β-NaS by PET-OMAD-S (machine-learned potential) → energy relative to the P-62m structure -5.88 meV/atom
rutile WO2 in P42/mnm by LAK (remark: doubtful: it includes the strain energy of another functional's geometry) → formation energy -2.01 eV per atom; vs lab value: WO2 (P21/c): formation enthalpy -590.1 kJ/mol
AlGa$_2$InS$_6$ in Cm by HSE06@PBE → theoretical band gap 2.16 eV
PbAl7 in P4/mmm by r2SCAN (remark: without LO-TO splitting) → highest zone-center phonon 316 cm⁻¹
trirutile O$_6$Ta$_2$Zn by HSE06@PBE → theoretical smallest direct gap 4.707 eV; vs lab value: O6Ta2Zn (Pbcn): band gap 4.36 eV
GeMg$_4$O$_8$Si in P3m1 by rigid-ion Morse (force field) → elastic constant C44 59.35 GPa, Poisson's ratio (Hill average) 0.304, longitudinal speed of sound in a polycrystal 7.094 km/s, transverse speed of sound in a polycrystal 3.762 km/s, elastic Debye temperature 561.2 K
CdPb$_3$S$_6$Sn$_2$ in Cmmm, -1.5% biaxial strain in the (100) plane by MACE-MPA-0 (machine-learned potential) → energy relative to the unstrained cell 4.574 meV/atom, mean in-plane stress, positive in tension -2.013 GPa
MgN$_2$Si in R3m by r2SCAN → volume 10.8 Å³ per atom
ordered Ge$_{0.25}$Si$_{0.75}$ in R3m, -1% biaxial strain in the (0001) plane by r2SCAN → energy relative to the unstrained cell 2.911 meV/atom, mean in-plane stress, positive in tension -2.287 GPa
GePtZr in F$\bar{4}$3m by PET-MAD-S 1.6 (machine-learned potential) → volume 19.6 Å³ per atom; vs lab value: GePtZr (Pnma): volume 16.91 Å³/atom (295 K, diffraction)
AlAsIn$_3$P$_3$ in P3m1, -0.75% uniaxial strain along [0001] by PBEsol → electron effective mass 0.07 electron masses
Ge4S2SeTe in Pm by HSE06@PBE → theoretical band gap 1.10 eV
BaCuFeO$_5$Y in P4mm by PBEsol → lattice constant a 3.856 Å, lattice constant c 7.544 Å, density 6.302 g/cm³, mean distance to the nearest neighbour 2.059 Å; vs lab value: a = 3.871, c = 7.663 Å (powder XRD)
InO$_3$Sc in C2/m by PBEsol → lowest optical phonon at the zone centre (negative if imaginary) 55.11 cm⁻¹
Bi$_2$Ga$_2$GeTe$_7$ in P$\bar{3}$m1, on the lattice of GeBi2Sb2Te7 by rev-vdW-DF2 → mean distance to the nearest neighbour 2.987 Å, mean distance from the Ga site to its 6 nearest neighbours 2.999 Å
MoSeTe in P-3m1 by LDA → volume 21.7 Å³ per atom
LaOBiS2, sheet by RPBE → theoretical band gap 0.93 eV
monoclinic InSe in C2/m, +2.25% biaxial strain in the (010) plane, other dimensions held by PET-OMAD-S+D3(BJ) (machine-learned potential) → lowest optical phonon at the zone centre (negative if imaginary) 43.86 cm⁻¹
Ga2S2Se in P-3m1, at 2 GPa by PBE+D3(BJ) → lattice constant a 3.651 Å, lattice constant c 9.369 Å, density 4.339 g/cm³, longest distance from Ga to its first shell of neighbours 2.346 Å, change in volume -4.593 %
N$_4$Sn$_3$ in P31c, +1.2% uniaxial strain along [1-100] by PBEsol → volume 17.0 Å³ per atom
AgAlCu$_2$ in F$\bar{4}$3m, at 6 GPa by WC → density of states within about 0.2 eV of the Fermi level 0.254 states/eV per atom, mean Fermi velocity 12.75 10⁵ m/s
Au$_2$Cd$_2$O$_5$ in P$\bar{3}$m1 by PBE+D3(BJ) → formation energy -0.19 eV per atom
Be$_3$MgO$_4$ in P3m1 by GW (G0W0@PBE) → theoretical band gap 7.24 eV
Cl$_4$Hf$_2$SSe in P4/mmm by PBE → formation energy -1.43 eV per atom
Al$_3$As$_2$P in P3m1, +2.4% biaxial strain in the (0001) plane by PET-OMAD-S (machine-learned potential) → volume 22.8 Å³ per atom
Pb$_6$SSe$_5$ in Cm by PET-OMAD-S (machine-learned potential) → formation energy -0.41 eV per atom
Co$_6$Ta$_7$ μ phase by optB88-vdW → theoretical band gap 0.00 eV
GeNiTi in P4/nmm by MACE-MPA-0 (machine-learned potential) → shear modulus (Hill average) 52.34 GPa, Young's modulus (Hill average) 140.2 GPa, elastic constant C11 189.4 GPa, elastic constant C12 107.0 GPa, elastic constant C13 132.4 GPa, elastic constant C33 188.8 GPa
BiGaGeTe$_4$ in I$\bar{4}$m2 by PET-OMat-S (machine-learned potential) → lowest optical phonon at the zone centre (negative if imaginary) -107.2 cm⁻¹
θ-Al$_2$O$_3$ in C2/m by LDA → theoretical band gap 4.57 eV; vs lab value: band gap 7.4 eV (θ)
Ba$_2$Fe$_4$Nd$_2$O$_{11}$ in Cmmm by PBE+U → volume 13.1 Å³ per atom; vs lab value: Ba2Fe4Nd2O11 (Pmna): volume 12.74 Å³/atom (diffraction)
OsSe$_2$ in Pnnm by LDA → shear modulus (Hill average) 103.1 GPa, Young's modulus (Hill average) 257.5 GPa